Simulation summary

Calculations on strontium scandium tantalum oxide (Sr2ScTaO6) [Amm2, #38] with DFT-PBEsol yield a shear modulus (Hill average) of 76.80 GPa, a Young's modulus (Hill average) of 198.0 GPa, a Poisson's ratio (Hill average) of 0.289, a longitudinal speed of sound in a polycrystal of 6.439 km/s and a transverse speed of sound in a polycrystal of 3.507 km/s.

Calculations on chromium gallium oxide (Cr3GaO) [Pm-3m, #221] with DFT-PBEsol yield a density of states within about 0.2 eV of the Fermi level of 0.961 states/eV per atom.

With MACE-MPA-0 (machine-learned potential), we obtain for orthorhombic Li2NiO2 (remark: doubtful: it relaxed to a cell whose proportions differ from the given one's by over 8%) a volume of 10.5 Å³ per atom. When it is measured, the volume is 9.39 Å³/atom (diffraction).

Calculations on ZrSiC2 [R3m, #160] with DFT (r2SCAN) (remark: without LO-TO splitting) yield a highest zone-center phonon of 776 cm⁻¹.

With DFT-PBEsol, we obtain for rhombohedral cesium germanium iodide an elastic constant C33 of 24.02 GPa, an elastic constant C44 of 11.06 GPa and a longitudinal speed of sound in a polycrystal of 2.519 km/s.

Calculations on WMoCuAl5 intermetallic [P4/mmm, #123] with EAM (force field) yield a shear modulus (Hill average) of 29.25 GPa, a Young's modulus (Hill average) of 79.30 GPa, an elastic constant C11 of 117.0 GPa, an elastic constant C12 of 98.31 GPa, an elastic constant C13 of 74.91 GPa and an elastic constant C33 of 103.4 GPa.

With DFT-PBEsol, we obtain for orthorhombic zinc silicon nitride [Pna2_1, #33] (-3% uniaxial strain along [010], other dimensions held) a mean distance to the nearest neighbour of 1.796 Å, a shortest distance from N to its first shell of neighbours of 1.727 Å and a longest distance from N to its first shell of neighbours of 1.743 Å.

Calculations on scandium gallium nitride (ScGa5N6) [Cm, #8] with DFT (LDA) yield a hole mass (harmonic mean over directions) of 1.244 m_e.

With optB88-vdW, we obtain for niobium disulfide (NbS2) [P-3m1, #164] (+2% biaxial strain in the (0001) plane) a density of states within about 0.2 eV of the Fermi level of 0.708 states/eV per atom, a mean Fermi velocity of 3.909 10⁵ m/s, an energy relative to the unstrained cell of 9.192 meV/atom and a mean in-plane stress, positive in tension of 3.443 GPa.

With PET-OMAD-S (machine-learned potential), we obtain for TiNbCuRuAl4 [P-4m2, #115] (+3% uniaxial strain along [100]) an energy relative to the unstrained cell of 1.320 meV/atom and a uniaxial stress, positive in tension of 0.552 GPa.

With MACE-MPA-0 (machine-learned potential), we obtain for scandium yttrium oxide (ScYO3) [R32, #155] a formation energy of -3.64 eV per atom.

With GW (G0W0 from PBEsol), we obtain for ordered Al0.75Ga0.25P0.5As0.5 [Fmm2, #42] a calculated smallest direct gap of 2.062 eV.

With DFT-PBEsol, we obtain for ruthenium nickel silicide (RuNiSi2) [P2_1, #4] (-1% uniaxial strain along [001]) a lattice constant a of 4.571 Å, a lattice constant b of 4.619 Å, a lattice constant c of 4.514 Å, a density of 7.523 g/cm³, a mean distance to the nearest neighbour of 2.361 Å and a shortest distance from Ru to its first shell of neighbours of 2.369 Å.

With DFT-PBEsol, we obtain for MnSnO3 [R3c] a formation energy of -1.53 eV per atom.

Calculations on HgV2P4O14 [P-1] (-1% biaxial strain in the (010) plane) with DFT (r2SCAN) yield a lattice constant a of 4.782 Å, a lattice constant b of 6.992 Å, a lattice constant c of 7.965 Å, a density of 4.250 g/cm³, a mean distance to the nearest neighbour of 1.589 Å and a shortest distance from V to its first shell of neighbours of 1.929 Å. When HgV2P4O14 (P-1) is measured, a = 4.848, b = 6.892, c = 8.077 Å (single crystal, single-crystal X-ray diffraction, on the paper's own axes).

Calculations on barium aluminum titanium oxide (BaAl2TiO6) [P4/mmm, #123] with hybrid DFT (HSE06) yield a calculated band gap of 1.26 eV.